Simulation summary

BaSiN2 [I-42d], +2.4% biaxial strain in the (110) plane, other dimensions held by GW (G0W0 from r2SCAN) → calculated smallest direct gap 3.599 eV; vs observed: unstrained BaSiN2 (Cmce): band gap 4.1 eV (powder, diffuse reflectance)
orthorhombic ordered Ba$_{0.5}$Sr$_{0.5}$CaGe [Pmn2$_1$], in the BaSrCa$_2$Sn$_2$ lattice by r²SCAN → calculated smallest direct gap 0.736 eV
LiNi2IO6 [R3] by r2SCAN+rVV10 → calculated smallest direct gap 1.837 eV
KNbS3 [Amm2] by HSEsol → calculated smallest direct gap 1.586 eV
rhombohedral AgLi$_3$Cl$_4$ [R3m] by GW (G0W0 from HSE06) → calculated smallest direct gap 5.545 eV
hexagonal BiAlNaH [P6$_3$mc] by evGW0@r2SCAN → calculated smallest direct gap 1.917 eV
monoclinic PbGe$_2$Te$_3$ [Cm], under biaxial strain of -1% in the (001) plane by DD-r2SCANH → calculated smallest direct gap 1.217 eV
rhombohedral ordered Ga$_{0.2}$Al$_{0.8}$As$_{0.2}$Sb$_{0.8}$ [R3m] by r2SCANh → calculated smallest direct gap 0.526 eV
tetragonal ordered Ga$_{0.2}$Al$_{0.8}$N [I$\bar{4}$], at 5 GPa by HSE → calculated smallest direct gap 4.992 eV
orthorhombic ordered Ga$_{0.2}$Al$_{0.8}$P$_{0.2}$As$_{0.8}$ [Imm2] by rMS-RPBEl → calculated smallest direct gap 1.814 eV
monoclinic In$_3$AsS$_3$ [Cm], ε = +4.5% along [001], all other strain components zero by HSE → calculated smallest direct gap 0.951 eV, energy relative to the unstrained cell 10.20 meV/atom, uniaxial stress, positive in tension 2.493 GPa
monoclinic GaTaSeCl$_4$ [C2], under uniaxial strain of -3% in the [100] direction by M05-2X → calculated smallest direct gap 4.921 eV
cubic RhHfLiSi [F$\bar{4}$3m] by B1WC → calculated smallest direct gap 2.870 eV
orthorhombic InHg$_2$KSe$_4$ [I222] by DFT-LDA (remark: doubtful: it relaxed to a cell whose proportions differ from the given one's by over 8%) → calculated smallest direct gap 0.886 eV
monoclinic ordered LaTe$_{0.25}$Se$_{0.75}$At [Cm] by SCAN+rVV10 → calculated smallest direct gap 2.496 eV
trigonal Nb$_2$SrCa$_3$O$_9$ [P$\bar{3}$m1] by HSE → calculated smallest direct gap 4.508 eV